DFT results

| Crystal | Symmetry | Case | observed | Functional | Remark | Result |
|---|---|---|---|---|---|---|
| W2NiP3 | #12 | (100) face, 12.1 Å film | - | r2SCAN+SOC | - | E_vac − EF 4.66 eV |
| PbCd2STe2 | P3m1 | Zn substituting for Cd (next to 4 Te), 1 in 8 | - | r²SCAN | - | substitution energy E_sub 0.13 eV |
| YGaAl2 | P4/mmm | - | - | HSEsol | - | cell volume per atom 18.6 Å3/atom |
| FeCoSi | #189 | neutral Fe(Co), 27-atom cell, from the pure elements | - | r²SCAN | - | E_f 0.26 eV |
| L10 AuCu | - | Be(Cu), 1 in 16 | - | vdW-DF3-opt1 | - | density of states within about 0.4 eV of the Fermi energy 0.295 states/eV per atom |
| W5MoN6 | #156 | Ta(W) (site 5 of 5), 1 in 20 | - | HSE06 | - | substitution energy E_sub -1.36 eV |
| CuAuO2 | P63/mmc | (10-10) surface, 7.7 Å film | - | r²SCAN | - | E_vac − EF 6.01 eV |
| In2Al2N3As | Pm | neutral Al-on-In antisite (site 2 of 4), 32-atom cell | - | HSE06 | - | density of states within about 0.4 eV of the Fermi energy 0.082 states/eV per atom |
| La2RhNi8Al | Cmmm | neutral La vacancy, 36-atom cell | - | LDA | - | density of states within about 0.4 eV of the Fermi energy 1.222 states/eV per atom |
| TaReSi | #189 | (10-10) face, 5.9 Å film | - | PBEsol | - | surface energy σ 2.95 J m⁻² |
| Li2PdZnO4 | #10 | - | - | MACE-MPA-0 (machine-learned potential) | - | Voigt–Reuss–Hill shear modulus 37.67 GPa; Hill Young's modulus EH 99.89 GPa; largest normal-mode wavenumber at the simulation cell's Brillouin-zone center 470.9 cm-1; polycrystalline Poisson's ratio ν (Hill average) 0.326; polycrystalline longitudinal sound velocity 5.243 km s⁻¹; transverse wave speed cT in a polycrystalline solid 2.665 km s⁻¹ |
| Y4ScS4 | #87 | (110) face, 11.9 Å film | - | HSE06 | doubtful: it includes the strain energy of another functional's geometry | surface energy σ 1.02 J m⁻² |
| PrTeCl | #129 | (100) face, 4.4 Å film | - | PET-OMat-S (machine-learned potential) | - | surface energy σ 0.19 J m⁻² |
| TiCu2Al | #99 | neutral Va(Ti) (site 2 of 3), 48-atom cell, from the pure elements | - | MACE-MPA-0 (machine-learned potential) | - | E_f 2.25 eV |
| In2Ga2SSe3 | #6 | two-dimensional (2D) nanosheet, 1 layer | - | LDA | doubtful | valence band maximum below the vacuum level 6.20 eV |
| Te2As2Se | #166 | two-dimensional (2D) nanosheet, 3 layers | - | mTASK | - | electron affinity (EA) 3.52 eV |
| Pt2Cu | #166 | (10-11) face, 11.6 Å film | - | PBEsol | - | surface energy σ 1.79 J m⁻² |
| ScAgTe2 | R3m | neutral Sc vacancy, 28-atom cell, from the pure elements | - | HSE06 | doubtful: it includes the strain energy of another functional's geometry | E_f 5.91 eV |
| Ba2Rh | P-3m1 | (10-10) surface, 15.4 Å film | - | mBEEF | - | density of states within about 0.2 eV of the Fermi energy 0.723 states/eV per atom |
| In2CS | #115 | - | - | MS1 | - | theoretical energy gap 0.56 eV |
| Hf3Sn2Se5Te5 | #1 | neutral Va(Se) (site 2 of 5), 30-atom cell | - | r2SCAN+D3(BJ) | - | average displacement of first-nearest-neighbor atoms away from the defect site -0.004 Å; maximum host-atom displacement Δr_max 1.312 Å |
| Ti2Pd5 | #2 | - | - | r²SCAN | - | density of states within about 0.4 eV of the Fermi energy 0.669 states/eV per atom |
| ordered Ta0.5Nb0.5S2 | #12 | - | - | r2SCAN+D3(BJ) | - | heat of formation -1.27 eV/atom |
| ZrPtIn5 | #123 | Fe(Pt), 1 in 4 | - | r2SCAN+rVV10 | - | substitution energy E_sub 1.78 eV |
| Ti3Ni5 | P4/mmm | (110) surface, 4.3 Å film | - | r²SCAN | - | average nearest-neighbor distance 2.345 Å; film thickness measured between the outermost atomic centers 2.250 Å; smallest interatomic separation 2.306 Å |
| NaSnBr3 | #36 | two-dimensional (2D) nanosheet, 1 layer | - | TASK | - | valence band maximum below the vacuum level 6.63 eV |
| ordered HfAs0.5P0.5 | #166 | Zr(Hf), 1 in 32 | - | PBEsol | - | substitution energy E_sub -0.33 eV |
| BZrN2Cl | #119 | - | - | PET-MAD-S 1.6 (machine-learned potential) | - | elastic stiffness c44 17.85 GPa; polycrystalline Poisson's ratio ν (Hill average) 0.391; polycrystalline longitudinal sound velocity 6.945 km s⁻¹; transverse wave speed cT in a polycrystalline solid 2.941 km s⁻¹; Debye temperature from elastic constants 412.3 K |
| RePtFe2 | #12 | - | - | PET-OMat-S (machine-learned potential) | not the ground state | transverse wave speed cT in a polycrystalline solid 2.647 km s⁻¹; Debye temperature from elastic constants 372.6 K |
| PrMo2Si2C | P4/mmm | - | volume 16.01 Å³/atom (295 K, diffraction) | r²SCAN | - | cell volume per atom 16.2 Å3/atom |
| Mg4La5Al | #123 | (110) face, 8.2 Å film | - | r²SCAN | - | density of states within about 0.2 eV of the Fermi energy 0.867 states/eV per atom |
| Ta2Mo | #164 | neutral C(i), 36-atom cell, Ta-rich | - | PET-OMAD-S (machine-learned potential) | - | E_f -0.56 eV |